Simulation summary

According to HSE06+D3, Y2SeS2 (Pnma) has a theoretical smallest direct band-gap energy E_g,dir of 1.19 eV, a theoretical E_g (with SOC) of 1.12 eV, a ρ_calc of 5.00 g/cm^3 and an energy above the lowest-energy combination of other phases of -4 meV/atom.
According to r²SCAN, AsSe2 (P2_1/c) has a r2SCAN electronic dielectric constant of 10.43.
At the HSE level, Ca2GaAlO5 (Ima2) shows a theoretical smallest direct band-gap energy E_g,dir of 4.56 eV, a ρ_calc of 4.02 g/cm^3 and an energy above the lowest-energy combination of other phases of 29 meV/atom.
According to r2SCAN+U, Co3O4(OH)2 (Pnma) has a formation energy of -1.1 eV per atom.
At the r²SCAN level, Cu2WTe4 (I-43m) shows a B_0 of 16 GPa.
According to r²SCAN, VRe4B3 (I4/mcm) has an average volume per atom of 11 Å³ per atom.
According to r²SCAN, Li2ZnMo2O8 (R3) has an average volume per atom of 15 Å³ per atom.
At the r2SCANh level, Li3AgMgBeAl4Se2S8 (P1) shows a formation energy of -1.3 eV per atom.
At the r²SCAN level, AuInSe2 (I-42m) (temperature: 300, carriers: electrons, doping: 19) shows an AMSET-calculated n-type mobility at room temperature along the axis with the second-highest mobility of 40 cm2/V·s, a polar optical phonon (POP) fraction of intrinsic electron scattering at room temperature of 96 %, a polar optical phonon scattering rate of electrons in the pure crystal at room temperature of 86.7 per ps, a μ_n from AMSET at room temperature and 10¹⁹ electrons/cm³ of 69 cm2/V·s, an AMSET n-type conductivity at room temperature for n = 10¹⁹ cm⁻³ of 110 S/cm and a (S²σ)_max along the best-performing axis (n-type, T = 300 K, AMSET) of 5.6 μW/(cm K²).
At the r²SCAN level, K2Ta3Se6 (P-62m) shows a formation energy of -1.1 eV per atom.
According to the study of adsorption in HSE06 (starting from r2SCAN's structures), NaCuTe(0001) (P6_3/mmc) has a ΔE_ads(CO) at the HSE06 level of -0.36 eV.
According to DD-r2SCANH with spin-orbit coupling, Tl4TiO4 (I-4) has a theoretical bandgap energy of 3.2 eV.
According to r²SCAN, Ba3FeW2O12 (C2/c) has a B_0 of 64 GPa.
At the r²SCAN level, Zn3SeS2 (I-4m2) shows a ρ_calc of 4.56 g/cm^3, an energy above the lowest-energy combination of other phases of 8 meV/atom and a cohesive energy (E_coh) of 3.06 eV per atom.
In experiments on LaOF (R-3m), the volume is 15.96 Å³/atom (diffraction). At the HSE level, rhombohedral lanthanum oxyfluoride shows an average volume per atom of 16 Å³ per atom.
At the r2SCAN+rVV10 level, tetragonal zirconium oxysulfide shows a theoretical smallest direct band-gap energy E_g,dir of 1.14 eV.